Calculated properties

At the r2SCAN+D4 level, (C2H7N)(C2N2S4) (#1) shows a calculated smallest direct band-gap energy E_g,dir of 2.16 eV.
According to HSEsol, Cl3CsCu2 (#63) has a calculated smallest direct band-gap energy E_g,dir of 3.57 eV, a ρ_calc of 3.91 g/cm3 and a signed distance to the hull of all other phases (positive above) of -24 meV/atom. Measurements on Cl3CsCu2 (Cmcm) find an optical gap of 4.33 eV (film, 90 K, optical absorption).
At the DFT-HSE06 level, Au3Cs3Sb2 (#63) shows a calculated smallest direct band-gap energy E_g,dir of 1.72 eV.
According to DFT-HSE06, Cs2AgAuBr6 (I4/mmm) has a calculated smallest direct band-gap energy E_g,dir of 0.96 eV.
At the r2SCAN+rVV10 level, Be3F2O2 (#26) shows a calculated smallest direct band-gap energy E_g,dir of 8.49 eV.
According to DFT-r2SCAN, EuF5Y (#125) has a calculated smallest direct band-gap energy E_g,dir of 0.95 eV.
According to DFT-r2SCAN, B2GaO6Sc (#148) has a calculated smallest direct band-gap energy E_g,dir of 5.14 eV.
According to r2SCAN+U, CaMn4O8 (#59) has a calculated smallest direct band-gap energy E_g,dir of 1.15 eV.